First-principles data

r2SCAN+rVV10 run on Sr2NiZn (R3m, #160) finished: shear modulus of elasticity = 11 GPa, E = 28 GPa
DFT (r2SCAN) run on ScCuSi (Pnma), (101) surface finished: vacuum work function = 3.47 eV
DFT (r2SCAN) run on MgZn2-type ScTc2 finished: calculated E_g = 0.00 eV [experiment: band gap = 0 eV (a metal, no gap)]
DFT (r2SCAN) run on full-Heusler Ni2NbSn finished: mean atomic volume = 14.5 Å³/atom [experiment: volume = 14.74 Å³/atom (diffraction)]
hybrid DFT (HSE06) run on double perovskite Ba2MgMoO6 finished: calculated E_g = 3.45 eV [experiment: band gap = 2.7 eV (powder, diffuse reflectance)]
revTPSS run on Tm5Co2Ag (I4/mcm, #140) finished: enthalpy of formation = -0.21 eV atom⁻¹
r2SCAN+U run on Cu5V2O10 (P-1) (remark: the magnetic order is undecided) finished: net magnetization = 0.00 μB per atom
AFQMC on cohesion (against r2SCAN) run on AlSbO3 (R-3, #148) finished: ΔE_coh (AFQMC − DFT) = 0.00 eV atom⁻¹